Computed values

[PBEsol+DMFT] V2TiReS8 [Pm, no. 6]: largest lasting moment of a d shell in the paramagnet = 0.275 μB, largest instantaneous moment of a d shell = 1.785 μB, mass enhancement of the quasiparticles = 1.161
[PET-OMat-S (machine-learned potential)] ScCu2GeP [I4mm]: shear modulus (Hill average) = 27.04 GPa, Young's modulus (Hill average) = 74.91 GPa, elastic constant C11 = 170.8 GPa, elastic constant C12 = 61.80 GPa, elastic constant C13 = 86.72 GPa, elastic constant C33 = 169.0 GPa
[HISS] C10H6N4O4 [Fmmm, no. 69] (remark: doubtful): mean electron mass = 1.51 m_e
[GGA-PBEsol] Fe6Co2Pt3Ni [Amm2]: lattice constant a = 3.548 Å, lattice constant b = 5.247 Å, lattice constant c = 15.66 Å, density = 12.50 g/cm³, mean distance to the nearest neighbour = 2.487 Å, shortest distance from Fe to its first shell of neighbours = 2.404 Å
[DFT-LDA] Ti5In4Ge [P4/mmm, no. 123]: density of states within about 0.2 eV of the Fermi level = 0.813 states/eV per atom
[rev-vdW-DF2] OF2 [Pnma, no. 62] (remark: doubtful: the pseudopotential, basis or grid may have caused an error): volume = 14 Å³/atom
[HSE06 hybrid DFT] Nb8Cr [I4/mmm, no. 139]: volume = 17 Å³/atom
[r2SCAN meta-GGA] Ba2Ni2Pd2Sb3 [I-4m2], on the lattice of Ba2Pt2Pd2Sb3: mean distance to the nearest neighbour = 2.848 Å, mean distance from the Ni site to its 3 nearest neighbours = 2.623 Å
[RPA@PBEsol] VCrMnGe [F-43m, no. 216] (remark: doubtful: it includes the strain energy of another functional's geometry): energy of formation = -0.2 eV/atom
[HSE06 hybrid DFT] keatite (SiO2) [P43212, no. 96], -0.75% uniaxial strain along [001]: calculated smallest direct gap = 7.501 eV; vs expt.: unstrained SiO2 (P42/mnm): optical gap 8.75 eV (single crystal, 290 K, optical absorption threshold)
[HSE06 hybrid DFT] Ni2In-type BaF2, at 16 GPa: calculated smallest direct gap = 8.031 eV, hole mass (harmonic mean over directions) = 1.868 m_e, median energy of the optical transitions = 15.79 eV; vs expt.: BaF2 (fluorite, Fm-3m) at ambient pressure: smallest direct gap 11.0 eV (single crystal, Γ15-Γ1 interband transition, above exciton peak, reflection spectra)
[AM05] ZrRuCoIn [F-43m, no. 216]: density of states within about 0.2 eV of the Fermi level = 0.188 states/eV per atom, mean Fermi velocity = 3.336 10⁵ m/s
[r2SCAN+D3(BJ)] SnPtSSe3 [Cm, no. 8]: calculated band gap = 0.8 eV
[MACE-MPA-0 (machine-learned potential)] Ta4Au [Fmmm, no. 69], +1.6% biaxial strain in the (001) plane, other dimensions held: energy relative to the unstrained cell = 11.63 meV/atom, mean in-plane stress, positive in tension = 6.225 GPa
[HSE06+D3(BJ)] ZrTi4Se10 [P-3m1], at 2 GPa: volume = 20 Å³/atom
[GGA-PBEsol] Au6Al [R-3, no. 148], at 15 GPa: volume = 16 Å³/atom
[r2SCAN meta-GGA] CuAgSi4Sb6 [Cm, no. 8]: density of states within about 0.4 eV of the Fermi level = 0.163 states/eV per atom
[RPA@r2SCAN] Pd3Sn [Fm-3m, no. 225] (remark: doubtful: it includes the strain energy of another functional's geometry): energy of formation = -0.5 eV/atom
[r2SCAN meta-GGA] IrMn7 [Fm-3m, no. 225] (remark: doubtful: the cell isn't fully relaxed): density of states within about 0.2 eV of the Fermi level = 1.264 states/eV per atom, spin polarisation near the Fermi level = -8.78 %, largest spin moment on one atom = 2.142 μB
[r2SCAN meta-GGA] LaCu4In [Cmmm, no. 65], on the lattice of LaPd4In: calculated band gap = 0.0 eV
[HSE06 hybrid DFT] fcc Rh, +1% biaxial strain in the (110) plane: density of states within about 0.2 eV of the Fermi level = 0.894 states/eV per atom, mean Fermi velocity = 7.950 10⁵ m/s, energy relative to the unstrained cell = 4.881 meV/atom, mean in-plane stress, positive in tension = 5.742 GPa
[r2SCAN meta-GGA] Zr7C3N4 [R-3m], -0.5% uniaxial strain along [11-20]: volume = 12 Å³/atom
[GW (G0W0@HSE06)] MgMnSe2 [P-4m2]: calculated band gap = 3.1 eV
[PBEsol+SOC] FeS [P63/mmc, no. 194]: density of states within about 0.2 eV of the Fermi level = 1.152 states/eV per atom
[DFT-LDA] Fe2InTaO6 [R3, no. 146] (remark: doubtful: it includes the strain energy of another functional's geometry): energy of formation = -2.0 eV/atom
[GGA-PBEsol] TaCo6Cu [P4/mmm, no. 123], +3% uniaxial strain along [001]: density of states within about 0.2 eV of the Fermi level = 1.092 states/eV per atom, spin polarisation near the Fermi level = -82.87 %, largest spin moment on one atom = 1.674 μB, energy relative to the unstrained cell = 5.780 meV/atom, uniaxial stress, positive in tension = 5.555 GPa
[GGA-PBEsol] LaY4Cd5 [P4/mmm]: volume = 26 Å³/atom
[HSE06 hybrid DFT] TaMo2B2 [P4/mbm, no. 127], +1.6% biaxial strain in the (001) plane (remark: doubtful): energy relative to the unstrained cell = 11.77 meV/atom
[GGA-PBEsol] Cr4TiC5 [R-3m, no. 166]: volume = 9 Å³/atom
[r2SCAN meta-GGA] Ba3Ge2Si2 [Immm, no. 71], at 3 GPa: density of states within about 0.2 eV of the Fermi level = 0.480 states/eV per atom
[DD-r2SCANH] NaAgS [Cmme, no. 67]: calculated smallest direct gap = 4.151 eV
[DFT-LDA] SrPdBi2O6 [R3, no. 146]: mean electron mass = 1.01 m_e